Simulation summary

r²SCAN run on Sc2Pd3Al3 [P-4m2, no. 115] finished: mean atomic volume = 16 A^3/atom
PBEsol run on molybdenum [Im-3m, no. 229] finished: mean atomic volume = 15 A^3/atom [lab value: volume 15.58 Å³/atom (diffraction)]